Computed values

At the GGA-PBEsol level, sodium niobate (NaNbO₃) [R3m] (under uniaxial strain of -0.8% in the [0001] direction) shows a mean electron effective mass of 0.77 electron masses.
According to TPSS, PbSnSbCl [Amm2] (remark: doubtful: it includes the strain energy of another functional's geometry) has a formation energy of -0.26 eV per atom.
According to optB88-vdW, BiAsSeTe₂ [R3m] has an elastic constant C33 of 32.53 GPa and an elastic constant C44 of 17.28 GPa.
At the PET-OMAD-S (machine-learned potential) level, 6H-SiC [P63mc] shows an energy relative to the R3m structure of -0.33 meV/atom.
At the GGA-PBEsol level, ordered W₀.₈Mo₀.₂N [P6̄m2] (under uniaxial strain of +1% in the [0001] direction) shows a density of states within about 0.2 eV of the Fermi level of 0.515 states/eV per atom, an energy relative to the unstrained cell of 1.539 meV/atom and a uniaxial stress, positive in tension of 5.770 GPa.
At the GGA-PBEsol level, Si₄GeCSn₂ [Pm] shows a volume of 20.8 Å³ per atom.
According to HSE06@PBE, a free-standing 2D crystal of BiSbSe₃ (remark: doubtful) has an electron affinity of 4.93 eV.
According to HSE, Ag₃NbSe₄ [P4̄3m] has a calculated band gap of 2.20 eV.
At the GGA-PBEsol level, Co₃Sn₂Se₂ [R3̄m] shows a calculated band gap of 0.00 eV.
At the r2SCAN+D3(BJ) level, WZrS₃Se [P3m1] (keeping the WMoS₃Se lattice) shows a mean distance to the nearest neighbour of 2.463 Å and a mean distance from the Zr site to its 6 nearest neighbours of 2.488 Å.
At the RPBE level, CaCoNiAs₂ [I4̄m2] shows a net magnetic moment of 0.20 μB per atom.
According to MACE-MPA-0 (machine-learned potential), Ru8GeSi7 [R3] has a lowest optical phonon at the zone centre (negative if imaginary) of 118.7 cm⁻¹.
At the PBEsol0 level, cubic Li3Bi [Fm-3m] (-2.25% uniaxial strain along [111], other dimensions held) shows a calculated band gap of 1.29 eV. As measured, unstrained Li3Bi (Fm-3m) has a band gap of 0.7 eV (thermal gap).
According to PBE+D3(BJ), Rb₂Cs₂PI [R3̄m] has a volume of 52.9 Å³ per atom.
At the PW91 level, K2CdSe2O6 [R-3m] shows a mean electron effective mass of 0.62 electron masses.
At the GGA-PBE level, Ta2Cu [P4/mmm] shows a volume of 18.1 Å³ per atom.
According to GGA-PBE, IrNi₂Cu₂Al₅ [Cm] ((001) in-plane biaxial strain of -2%) has a calculated band gap of 0.00 eV.
According to DFT-LDA, Al2NP [P3m1] (+2.4% biaxial strain in the (10-10) plane) has a volume of 15.1 Å³ per atom.
According to GGA-PBE, PbSrZr₂O₆ [P4mm] (remark: doubtful; without LO-TO splitting) has a highest zone-center phonon frequency of 721 cm⁻¹.
At the SevenNet-l3i5 (machine-learned potential) level, ThPd₂Si₂ [I4/mmm] ((001) in-plane biaxial strain of +0.8%) shows a volume of 18.2 Å³ per atom.
At the GGA-PBEsol level, NdMn₂Si₂ [I4/mmm] (under uniaxial strain of +2% in the [001] direction) shows a density of states within about 0.2 eV of the Fermi level of 1.526 states/eV per atom, a spin polarisation near the Fermi level of 57.12 %, a largest spin moment on one atom of 2.865 μB, an energy relative to the unstrained cell of 2.272 meV/atom and a uniaxial stress, positive in tension of 2.496 GPa. In the lab, unstrained NdMn2Si2 (I4/mmm) shows an ordered moment of 2.83 μB (for Nd, 1.6 K, neutron diffraction).
According to r²SCAN, Sn₃Pb₃Si₂ [Pmm2] (1 GPa) has a density of states within about 0.2 eV of the Fermi level of 0.151 states/eV per atom.
At the r2SCAN+D3(BJ) level, W4S3Te5 [Pm] shows a lattice constant a of 6.005 Å, a lattice constant b of 3.357 Å, a lattice constant c of 14.29 Å, a density of 8.504 g/cm³, a mean distance to the nearest neighbour of 2.576 Å and a β of the conventional cell of 95.04 °.
According to DFT-LDA, K₂RbBiCl₆ [Fm3̄m] (3 GPa) has a mean electron effective mass of 0.53 electron masses.